Calculations on GdSn (Pm-3m) (on the lattice of LaSn) with GGA-PBEsol (remark: doubtful) yield a mean density of states in a window of roughly ±0.2 eV centred on E_F of 1.843 states/eV per atom.
Experiment gives WS2 (P63/mmc) a smallest direct gap of 1.97 eV (roughly, as the A exciton's energy, at an unstated temperature, by spectroscopic ellipsometry, on exfoliated multilayer flakes). Calculations on tungsten disulfide (P6̄m2) (at 0.5 GPa) with vdW-DF-cx yield a calculated lowest direct band-gap energy E_dir of 1.916 eV.
With DFT-LDA, we obtain for the Ca-Pt-Au compound CaPt₂Au₄ (I4/mmm) (uniaxial [110] strain of +1.2%) a mean density of states in a window of roughly ±0.2 eV centred on E_F of 0.411 states/eV per atom.
With DFT-LDA, we obtain for C₂Cl₄N₃P (Cmcm) (at 1.5 GPa) (remark: doubtful) a m_e* of 2.89 m₀.